Computed values

[BLYP] LuFe2O4 [R-3m]: E_form = -2.15 eV atom⁻¹
[r2SCAN0] NbPt3 [P21/m]: unit cell dimension a = 4.864 Å, lattice parameter b = 5.529 Å, unit-cell edge length c = 9.284 Å, angle between the a and c axes = 100.75 ° [experiment: b = 5.537 Å (on the paper's own axes)]
[HSE06] Na2In2GeSe6 [Cc], on the r2SCAN+rVV10 structure: calculated direct gap Eg^dir = 2.39 eV [experiment: band gap 2.47 eV (powder, UV-vis-NIR diffuse reflectance)]
[optB88-vdW] gadolinium vanadate [I41/amd]: B0 = 128 GPa [experiment: bulk modulus 114.6 GPa (powder, ultrasonic measurements)]
[RPBE] YbCd6 [I23]: volume = 24.9 Å^3/atom [experiment: volume 22.76 Å³/atom (diffraction)]
[vdW-DF-cx] CuAl2-type iron digermanide: unit cell dimension a = 5.835 Å, unit-cell edge length c = 4.890 Å [experiment: a = 5.899, c = 4.991 Å (Fe2B type)]
[revPBE+D3] LiMgVO4 [Cmcm]: unit cell dimension a = 5.626 Å, lattice parameter b = 8.578 Å, unit-cell edge length c = 6.215 Å [experiment: a = 5.628, b = 8.612, c = 6.238 Å (293 K, diffraction, on the paper's own axes)]
[rev-vdW-DF2] KEuGeS4 [P21] (remark: the same as without the splitting, since it is a metal in rev-vdW-DF2): frequency of the highest optical mode at Γ with LO–TO splitting = 393 1/cm
[MS2] Mg10Si3O14(OH)4 [Pnn2]: isotropic shear modulus = 97.6 GPa, isotropic Young's modulus = 241 GPa, ν (polycrystalline) = 0.236, elastic stiffness constant C11 = 278 GPa, elastic stiffness constant C12 = 71.3 GPa, elastic stiffness constant C13 = 96.7 GPa [experiment: Mg10Si3O14(OH)4 (superhydrous B, Pnnm): shear modulus 96.99 GPa (Hill average of single-crystal elastic constants), Poisson's ratio 0.24 (Hill average of single-crystal elastic constants)]
[vdW-DF3-opt2] Rb3Sb2Br9 [P-3m1]: unit cell dimension a = 7.720 Å, unit-cell edge length c = 9.600 Å [experiment: a = 7.939, c = 9.718 Å (diffraction)]
[r2SCAN-L] ZnAs2 [P21/c]: unit cell dimension a = 9.337 Å, lattice parameter b = 7.746 Å, unit-cell edge length c = 8.078 Å, angle between the a and c axes = 102.49 ° [experiment: a = 9.287, b = 7.691, c = 8.01 Å (X-ray diffraction, on the paper's own axes)]
[vdW-DF3-opt2] Cs2PdSe8 [I41/acd]: E_form = -0.48 eV atom⁻¹
[optB88-vdW] orthorhombic potassium thioantimonate (remark: without LO-TO splitting): highest Γ-point phonon frequency = 352 1/cm [experiment: highest zone-centre phonon 390 cm⁻¹ (powder, Raman)]
[rVV10] Ag3VO4 [C2/c]: volume = 14.9 Å^3/atom [experiment: volume 14.55 Å³/atom (153 K, diffraction)]
[B3LYP] mercurous sulfate [P2/c]: E_form = -0.93 eV atom⁻¹ [experiment: formation enthalpy -743.58 kJ/mol (298 K)]
[PBE0] Heusler Mn2VAl [Fm-3m]: unit cell dimension a = 6.228 Å [experiment: a = 5.897 Å (L2_1 Heusler, polycrystal, 298 K, annealed, X-ray diffraction)]
[vdW-DF3-opt2] CsCl-type HfCo: unit cell dimension a = 3.121 Å [experiment: a = 3.164 Å (diffraction)]
[PET-OMATPES (a learned potential that was trained on r2SCAN), at its own relaxed structure and not DFT's] alpha-PdSn2: volume = 21.9 Å^3/atom [experiment: volume 21.37 Å³/atom (diffraction)]
[B3LYP] spinel ZnCr2Se4, on the r2SCAN structure: calculated band gap = 1.47 eV [experiment: optical gap 1.3 eV (spinel, 298 K)]
[SCAN] CsCdInTe3 [C2/c]: unit cell dimension a = 12.668 Å, lattice parameter b = 12.675 Å, unit-cell edge length c = 24.652 Å, angle between the a and c axes = 97.45 °
[vdW-DF2] rock-salt EuTe [Fm-3m]: unit cell dimension a = 6.740 Å [experiment: a = 6.598 Å (rock salt, bulk)]
[rVV10] γ-silicon nitride: unit cell dimension a = 7.828 Å [experiment: a = 7.734 Å (γ (cubic spinel), synchrotron radiation)]
[HSE06] BiCdO2Cl [P21/m]: calculated band gap = 4.00 eV
[rVV10] cesium metavanadate [Pbcm]: unit cell dimension a = 5.408 Å, lattice parameter b = 12.131 Å, unit-cell edge length c = 5.824 Å [experiment: a = 5.393, b = 12.249, c = 5.786 Å (diffraction, on the paper's own axes)]
[r2SCAN] tungsten tetrachloride [C2/m]: unit cell dimension a = 12.201 Å, lattice parameter b = 6.468 Å, unit-cell edge length c = 8.288 Å, angle between the a and c axes = 130.68 ° [experiment: a = 11.782, b = 6.475, c = 8.062 Å (single crystal, single-crystal X-ray diffraction, on the paper's own axes)]
[r2SCAN0] potassium nitrate phase II: static relative permittivity = 4.1 [experiment: static permittivity 4.37 (powder, 293 K, radio-frequency dielectric measurement)]
[HSE06, corrected for spin-orbit coupling] AgAuTe4 [P2/c]: E_form = -0.11 eV atom⁻¹
[LDA] tetragonal rubidium dihydrogen phosphate: isotropic shear modulus = 18.0 GPa, isotropic Young's modulus = 46.5 GPa, ν (polycrystalline) = 0.291, elastic stiffness constant C11 = 106 GPa, elastic stiffness constant C12 = -15.5 GPa, elastic stiffness constant C13 = 20.3 GPa [experiment: C11 67 GPa (tetragonal, single crystal, 283 K), C12 -6.4 GPa (tetragonal, single crystal, 298 K), C13 14.92 GPa (tetragonal, single crystal, 293 K)]
[optB86b-vdW] CsLiSO4 [Pnma]: unit cell dimension a = 8.561 Å, lattice parameter b = 5.460 Å, unit-cell edge length c = 9.601 Å [experiment: a = 8.809, b = 5.449, c = 9.444 Å (diffraction, on the paper's own axes)]
[optB86b-vdW] orthorhombic bismuth sulfide: unit cell dimension a = 11.274 Å, lattice parameter b = 3.998 Å, unit-cell edge length c = 11.052 Å [experiment: a = 11.345, b = 3.994, c = 11.193 Å (diffraction, on the paper's own axes)]
[PBE0] rutile nickel fluoride: spin contribution to the Ni magnetic moment = 1.76 μB [experiment: ordered moment 2 μB (tetragonal, for Ni, 23 K)]
[r2SCAN] AlB2-type MnB2 [P6/mmm] (remark: in its own antiferromagnetic order): total magnetic moment per atom = 0.00 μB per atom [experiment: saturation moment per atom 0.0633 μB (AlB2 type)]